Computed values

optB88-vdW run on orthorhombic RbCuZrS3 in Cmcm, orthorhombic finished: cell volume per atom = 22.5 A^3/atom
MS2 run on monoclinic CuF2 in P21/c finished: E_f = -1.59 eV per atom [expt.: formation enthalpy = -538.9 kJ/mol (monoclinic, 298 K)]
r2SCAN+rVV10 run on hexagonal Ti2CS in P6_3/mmc, hexagonal finished: cell volume per atom = 12.4 A^3/atom [expt.: volume = 12.49 Å³/atom (diffraction)]
r2SCAN+rVV10 run on cubic lithium fluoride in Fm-3m, cubic finished: NAC-corrected ω_max at Γ = 667 1/cm, long-wavelength LO phonon frequency ωLO = 667 1/cm [expt.: zone-centre LO phonon = 660 cm⁻¹ (NaCl structure, 298 K, IR reflectivity analysis)]
revPBE+D3 run on alpha-tin monoselenide finished: orientation-averaged shear modulus G = 25.5 GPa, tensile modulus (isotropic) = 62.6 GPa, isotropic Poisson's ratio = 0.229, stiffness matrix element C11 = 84.0 GPa, stiffness matrix element C12 = 14.0 GPa, stiffness matrix element C13 = 17.4 GPa [expt.: shear modulus = 16 GPa (α), Young's modulus = 39 GPa (α), Poisson's ratio = 0.22 (α)]
DFT (PBEsol) run on YbAs in Fm-3m finished: a-axis length = 5.696 Å [expt.: a = 5.698 Å (NaCl type)]
r2SCAN0 run on orthorhombic Cs2Cd3Te4 in Ibam, orthorhombic, on the r2SCAN+rVV10 structure finished: calculated minimum direct band gap = 3.44 eV [expt.: band gap = 2.45 eV (direct)]
r2SCAN+D3 run on Tl2Ba2CaCu2O8 in I4/mmm finished: cell volume per atom = 14.6 A^3/atom [expt.: volume = 14.52 Å³/atom (diffraction)]
BEEF-vdW run on YBCO-124 (Ba2YCu4O8) finished: calculated band gap Eg = 0.00 eV
BLYP run on orthorhombic calcium magnesium silicide in Pnma, orthorhombic finished: a-axis length = 7.555 Å, lattice constant b = 4.456 Å, lattice parameter c = 8.393 Å [expt.: a = 7.476, b = 4.426, c = 8.301 Å (powder XRD, on the paper's own axes)]
mBJ run on monoclinic KBaB5O9 in P2_1/c, monoclinic, on the r2SCAN structure finished: calculated minimum direct band gap = 7.83 eV
DFT (PBEsol) run on Li(H2SeO3)(HSeO3) in Pc finished: cell volume per atom = 10.6 A^3/atom [expt.: volume = 10.82 Å³/atom (diffraction)]
BEEF-vdW run on orthorhombic Ba2BiInS5 in Cmc2_1, orthorhombic finished: a-axis length = 4.221 Å, lattice constant b = 18.732 Å, lattice parameter c = 13.014 Å [expt.: a = 4.253, b = 18.252, c = 12.685 Å (293 K, diffraction, on the paper's own axes)]
PET-OMat, Reuss's bound at 300 K, on a structure that the potential relaxed and DFT didn't run on cubic samarium monosulphide in Fm-3m, cubic finished: bulk modulus B = 85 GPa [expt.: bulk modulus = 47.5 GPa (black (semiconducting), approximate)]
revPBE+D3 run on cubic EuRu4Sb12 in Im-3, cubic (remark: in its own antiferromagnetic order) finished: magnetic moment = 0.00 μ_B/atom [expt.: saturation moment per atom = 0.429 μB (filled skutterudite, single crystal, printed per Eu)]
DFT (PBE) run on half-Heusler niobium iron antimonide finished: longitudinal sound speed cl = 5.68 km/s, speed of sound (shear) = 3.08 km/s, Debye temperature = 391 K [expt.: Debye temperature = 375 K (polycrystal, calorimetric, C/T vs T² fit below 11 K)]
PBE+D3 run on cubic Laves phase HfV2 finished: cell volume per atom = 15.7 A^3/atom [expt.: volume = 16.97 Å³/atom (diffraction)]
r2SCAN0 run on pyrite-type manganese ditelluride in Pa-3, cubic (remark: in its own antiferromagnetic order) finished: magnetic moment = 0.00 μ_B/atom
vdW-DF3-opt2 run on zinc-blende CdTe in F-43m finished: bulk modulus B = 39 GPa [expt.: bulk modulus = 42.1 GPa]
rev-vdW-DF2 run on Ti2AlC MAX phase in P63/mmc finished: longitudinal sound speed cl = 8.55 km/s, speed of sound (shear) = 5.35 km/s, Debye temperature = 731 K [expt.: longitudinal speed of sound = 8.59 km/s (polycrystal, resonant ultrasound spectroscopy), transverse speed of sound = 5.298 km/s (polycrystal, ultrasonic speeds of sound), Debye temperature = 746 K (211 MAX phase, calorimetric)]
PBE0 run on cubic cesium lead trichloride in Pm-3m, cubic finished: orientation-averaged shear modulus G = 9.87 GPa, tensile modulus (isotropic) = 25.9 GPa, isotropic Poisson's ratio = 0.311, stiffness matrix element C11 = 52.0 GPa, stiffness matrix element C12 = 8.3 GPa, stiffness matrix element C13 = 8.3 GPa [expt.: shear modulus = 5.67 GPa (cubic perovskite, single crystal, 323 K, isotropic Hill average from single-crystal elastic constants, ultrasonic pulse), Poisson's ratio = 0.373 (cubic perovskite, 323 K, Hill average of single-crystal constants, pulse ultrasonic elastic constants)]
r2SCAN+rVV10 run on cementite-type Pd3Si finished: E_f = -0.61 eV per atom [expt.: formation enthalpy = -253 kJ/mol, or -0.655 eV/atom (298 K)]
DFT (PBEsol) run on cubic Fe2MnSi in Fm-3m, cubic finished: a-axis length = 5.525 Å [expt.: a = 5.685 Å (polycrystal, 295 K, X-ray diffraction)]
r2SCAN+U+rVV10 run on CdI2-type manganese iodide finished: cell volume per atom = 33.9 A^3/atom